* Al$_{3}$CuRh$_{2}$W$_{2}$ (space group P4mm), at the lattice parameters of W$_{2}$Ag$_{2}$CuAl$_{3}$: PBEsol calculated band gap 0.0 eV
* AuPd$_{2}$Sc$_{3}$ (space group P4/mmm): r²SCAN density 8.199 g/cm³, mean distance to the nearest neighbour 2.870 Å, lattice constant a 3.328 Å, lattice constant c 9.959 Å, mean distance from the Au site to its 8 nearest neighbours 2.921 Å
* RbSnP (space group R3m): r²SCAN formation energy -0.4 eV/atom
* CaCl2-type ruthenia (space group Pnnm): r²SCAN+rVV10 density of states within about 0.4 eV of the Fermi level 0.608 states/eV per atom
* Au$_{2}$BaSr (space group P4/mmm): MS-B86bl volume 30 Å³/atom
* C$_{7}$Si$_{4}$Ti$_{3}$ (space group R3m), biaxial ε$_{∥}$ = -2%, (10$\bar{1}$0) plane: PET-OMat-S (machine-learned potential) volume 11 Å³/atom
* Ti2Pd2Ni2InAl (space group P-4m2): optB88-vdW density of states within about 0.2 eV of the Fermi level 0.822 states/eV per atom
* NiPtTa$_{10}$ (space group C2/m): SG4 (remark: doubtful: the cell and its end members may not have kept one structure) energy of mixing from Ta5Pt and Ta5Ni in the Cmmm structure -1.026 meV/atom
* K$_{2}$S$_{4}$SnTh (space group P2/m): DSH calculated smallest direct gap 2.622 eV
* GeS$_{5}$Sb$_{2}$Sn (space group R3m): rVV10 lowest optical phonon at the zone centre (negative if imaginary) 28.49 cm⁻¹
* AuCu$_{2}$Mg (space group I$\bar{4}$m2): PET-OMAD-S (machine-learned potential) bulk modulus 117 GPa
* SrAgLaIn (space group P4mm): SCAN+rVV10 density of states within about 0.2 eV of the Fermi level 0.708 states/eV per atom
* Al$_{2}$AsGaP$_{2}$ (space group Imm2): TASK calculated smallest direct gap 2.501 eV
* Al$_{2}$As$_{2}$GaP (space group I$\bar{4}$m2), +2% uniaxial deformation along [001]: GFN1-xTB (tight binding) volume 22 Å³/atom
* RuRh2Pt (space group I4/mmm): AM05 formation energy 0.0 eV/atom
* Sr3Al2As4 (space group C2/c), +1.5% biaxial strain in the (100) plane: r²SCAN static dielectric constant 16
* B$_{2}$NRh$_{2}$Sr (space group I4/mmm), under 5 GPa pressure: HSE06 volume 12 Å³/atom
* Cu2ZnHfS4 (space group I-42m), +1.6% biaxial strain in the (001) plane: r²SCAN lattice constant a 5.538 Å, lattice constant c 10.38 Å, density 5.208 g/cm³, mean distance to the nearest neighbour 2.334 Å, shortest distance from S to its first shell of neighbours 2.318 Å, longest distance from S to its first shell of neighbours 2.414 Å
* FeTi$_{4}$ (space group I4/m): r²SCAN volume 15 Å³/atom
* AsLiSr (space group P6$_{3}$/mmc): HSE06 volume 24 Å³/atom; vs lab value: AsLiSr (Pnma): volume 23.13 Å³/atom (295 K, diffraction)
* IrPtAl2 (space group Cmme): PET-OMAD-S (machine-learned potential) shear modulus (Hill average) 83.87 GPa, Young's modulus (Hill average) 220.6 GPa, highest zone-centre vibration of the computed cell 423.3 cm⁻¹, Poisson's ratio (Hill average) 0.315, longitudinal speed of sound in a polycrystal 4.897 km/s, transverse speed of sound in a polycrystal 2.545 km/s
* 1T-hafnium(IV) selenide (space group P$\bar{3}$m1), -1.6% uniaxial deformation along [1$\bar{1}$00]: LDA energy relative to the unstrained cell 2.485 meV/atom, uniaxial stress, positive in tension -1.815 GPa
* blue gold (AuIn$_{2}$), biaxial ε$_{∥}$ = -0.5%, (110) plane: LDA density of states within about 0.2 eV of the Fermi level 0.335 states/eV per atom, mean Fermi velocity 11.91 10⁵ m/s, energy relative to the unstrained cell 0.153 meV/atom, mean in-plane stress, positive in tension -0.358 GPa
* GeSi$_{4}$ (space group I$\bar{4}$m2), under 1.5 GPa pressure: HSE06 volume 20 Å³/atom